Simulation summary

| crystal | symmetry | system | method | remark | result | experimental value |
|---|---|---|---|---|---|---|
| AuAg | Pmma | - | DFT (PBEsol) | without LO-TO splitting | ω_max(Γ) 166 cm^-1 | - |
| Al4AsSb3 | I-42m | - | vdW-DF-cx | - | atomic volume 27.8 Å³ per atom | - |
| OsFrF₆ | R3̄m | - | DFT (PBEsol) | - | largest atomic spin magnetic moment 1.587 μ_B | - |
| Ba4AlGa3O10 | Fmm2 | - | DFT (r2SCAN) | - | softest optical mode frequency at q = 0 (negative if unstable) -235.2 cm^-1; relative permittivity ε_r (electronic contribution, averaged over directions) 4.055; directionally averaged long-wavelength refractive index 2.014 | - |
| AlGa₂PSb₂ | Imm2 | on the lattice of Ga2AlPAs2 | evGW@r2SCAN | - | computed band gap E_g 1.18 eV | - |
| AlCuMg | Imma | at 15 GPa | hybrid DFT (HSE06) | - | softest optical mode frequency at q = 0 (negative if unstable) 120.7 cm^-1 | - |
| In₂Sc₃YN₆ | P3m1 | - | hybrid DFT (HSE06) | - | E_f -1.23 eV/atom | - |
| zirconium(IV) selenide | R3̄m | +1.5% biaxial strain in the (0001) plane | DFT-LDA | - | energy relative to the unstrained structure 4.361 meV/atom; avg. in-plane stress (+ = tension) 1.913 GPa | - |
| SnAu₄Pd | C2/m | - | DFT (PBEsol) | - | density of states within about 0.2 eV of the Fermi energy 0.351 states/eV per atom | - |
| TaPt6Sn | P4/mmm | - | MACE-MPA-0 (machine-learned potential) | without LO-TO splitting | ω_max(Γ) 164 cm^-1 | - |
| GaRhNb₆ | Pm3̄ | - | hybrid DFT (HSE06) | - | softest optical mode frequency at q = 0 (negative if unstable) 107.6 cm^-1 | - |
| CsHgF | P4/nmm | - | hybrid DFT (HSE06) | doubtful: it relaxed to a cell whose proportions differ from the given one's by over 8% | computed band gap E_g 2.78 eV | - |
| Al₃NiCoRu | P4mm | +2% biaxial strain in the (001) plane | hybrid DFT (HSE06) | - | atomic volume 12.4 Å³ per atom | - |
| SrGe₄Se₅ | Immm | - | DFT-LDA | doubtful: it includes the strain energy of another functional's geometry | E_f -0.54 eV/atom | - |
| CuAu-type copper indium disulfide | - | +0.5% biaxial strain in the (001) plane | PET-MAD-S 1.6+D3(BJ) (machine-learned potential) | without LO-TO splitting | ω_max(Γ) 310 cm^-1 | unstrained CuInS2 (I-42d): highest zone-centre phonon 328 cm⁻¹ (infrared spectroscopy) |
| CuRh₂Zr | P4/mmm | - | DFT (PBEsol) | without LO-TO splitting | ω_max(Γ) 225 cm^-1 | - |
| NiCoIr₁₀ | I4/mmm | - | HISS | doubtful: the cell isn't fully relaxed | density of states within about 0.4 eV of the Fermi energy 0.565 states/eV per atom; spin polarization P close to the Fermi level 1.54 %; largest atomic spin magnetic moment 2.374 μ_B; ΔE_mix vs. P4/mmm Ir₅Ni and P4/mmm Ir₅Co -22.84 meV/atom | - |
| hafnium triselenide | P2₁/m | -0.5% biaxial strain in the (001) plane | rVV10 | - | atomic volume 24.3 Å³ per atom | - |
| WV | Fd3̄m | on the lattice of TaW | optPBE-vdW | without LO-TO splitting | ω_max(Γ) 211 cm^-1 | - |
| MgCaSF₂ | P4mm | - | DFT (PBEsol) | doubtful | hole eff. mass (directional harmonic avg.) 0.795 m0 | - |
| MnCaF₆ | R3̄ | -3% uniaxial strain along [0001] | DFT (r2SCAN) | without LO-TO splitting | ω_max(Γ) 635 cm^-1 | - |
| GeN3Cl | P21/m | on the lattice of PbN3Cl | hybrid DFT (HSE06) | - | computed min. direct gap 3.631 eV | - |
| Li₂RbPBr₆ | R3̄ | - | optB88-vdW | without LO-TO splitting | ω_max(Γ) 362 cm^-1 | - |
| Pt₂TaS₃Te₂Se | Cm | - | r2SCAN+D3(BJ) | - | E_f -0.57 eV/atom | - |
| PtRuTi | P6₃/mmc | - | hybrid DFT (HSE06) | - | computed band gap E_g 0.00 eV | - |
| Pb₄Se₂TeS | Cm | - | hybrid DFT (HSE06) | - | mean bond length at the Te site for 6-fold coordination 3.206 angstrom; mean bond length at the S site for 6-fold coordination 3.023 angstrom | - |
| Cu₂LaSiAs | I4mm | - | BLYP | - | atomic volume 19.2 Å³ per atom | - |
| In₂CCl₂ | P3̄m1 | - | RPA@r2SCAN | - | E_f -0.27 eV/atom | - |
| GaFe₅ | C2/m | +0.8% uniaxial strain along [010] | DFT-LDA | - | net spin moment 1.88 Bohr magnetons per atom | - |
| AlMgScO₄ | R3m | - | PET-OMAD-S (machine-learned potential) | - | atomic volume 10.8 Å³ per atom | - |
| CuAl2-type Ta2Ni | I4/mcm | +2% biaxial strain in the (100) plane | r2SCAN+SOC | - | atomic volume 15.8 Å³ per atom | unstrained Ta2Ni (I4/mcm): volume 15.69 Å³/atom (diffraction) |
| NbMo3 | Fm-3m | - | WC | without LO-TO splitting | ω_max(Γ) 247 cm^-1 | - |